Computed values

Compound & Symmetry & Case & Theory & Remark & Result & measured \\
\hline
tellurium dioxide & Fdd2 & P = 5 GPa & DFT-PBEsol & doubtful: it relaxed to a cell whose proportions differ from the given one's by over 8% & theoretical smallest direct gap 3.535 eV & TeO2 (alpha-TeO2 (paratellurite), P41212) at ambient pressure: smallest direct gap 3.79 eV (powder, diffuse reflectance spectroscopy) \\
zinc-blende manganese mononitride & - & - & BEEF-vdW & doubtful: the gap is so narrow that the bands may be crossed or inverted & theoretical smallest direct gap 0.433 eV & - \\
Hg$_{2}$SnGeP$_{4}$ & I$\bar{4}$ & - & r²SCANh & - & theoretical smallest direct gap 0.698 eV & - \\
ordered Mg$_{0.8}$Zn$_{0.2}$O & Immm & P = 8 GPa & MS2 & - & theoretical smallest direct gap 4.190 eV & - \\
AcBr2I & Cmcm & +2% uniaxial strain along [010] & PBE0 & - & theoretical smallest direct gap 4.632 eV & - \\
Cu$_{2}$CdSiS$_{2}$Se$_{2}$ & Fmm2 & P = 1 GPa & evGW0@r²SCAN & - & theoretical smallest direct gap 1.478 eV & - \\
CsTl$_{2}$NbSe$_{4}$ & I$\bar{4}$2m & - & DFT-HSE06 & - & theoretical smallest direct gap 2.898 eV & - \\
Hf$_{2}$PtS$_{5}$Se & P3m1 & uniaxial strain ∥ [1$\bar{1}$00]: +2%, transverse dimensions constant & DD-RSH-CAM & - & theoretical smallest direct gap 2.104 eV & - \\
K$_{4}$IClBr$_{2}$ & I$\bar{4}$ & (001)-plane biaxial strain: +2.25% & HSEsol & - & theoretical smallest direct gap 4.980 eV & - \\
Be3Zn3S5Se & P3m1 & -1% biaxial strain in the (0001) plane & DFT-PBEsol & - & theoretical smallest direct gap 2.125 eV & - \\
Hg$_{3}$S$_{2}$Se & Imm2 & - & HISS & - & theoretical smallest direct gap 0.546 eV; hole mass (harmonic mean over directions) 0.147 m_e & - \\
rock-salt cadmium sulphide & Fm$\bar{3}$m & +2% biaxial strain in (001), no Poisson relaxation & evGW@r²SCAN & - & theoretical smallest direct gap 2.598 eV & unstrained CdS (P63mc): band gap 2.42 eV (bulk) \\